When CoEr2Sn2 (No. 12) is calculated with DFT-PBE, the formation energy is -0.57 eV per atom. When a free-standing 2D crystal of tungsten(IV) selenide (WSe2) is calculated with revPBE, the electron affinity is 3.51 eV. When NaCaHfNbO6 (F-43m) is calculated with hybrid DFT (HSE06), the computed smallest direct gap is 3.948 eV. We ran rSCAN on O4SnV (No. 30) and found that its volume is 10.8 Å³ per atom. We ran DFT-PBE on delafossite copper tantalum nitride (+1.2% biaxial strain in the (0001) plane) and found that its computed band gap is 0.66 eV. When unstrained CuTaN2 (R-3m) is measured, the optical gap is 1.5 eV (powder, diffuse reflectance). We ran SevenNet-l3i5 (machine-learned potential) on MoN2Ti (No. 194) (at 16 GPa) and found that its volume is 9.5 Å³ per atom. We ran MACE-MPA-0 (machine-learned potential) on Ag3AsO3 (No. 161) and found that its volume is 14.7 Å³ per atom. We ran RPBE on BiCu6Ga (No. 187) (-0.5% biaxial strain in the (0001) plane) and found that its density of states within about 0.2 eV of the Fermi level is 0.309 states/eV per atom.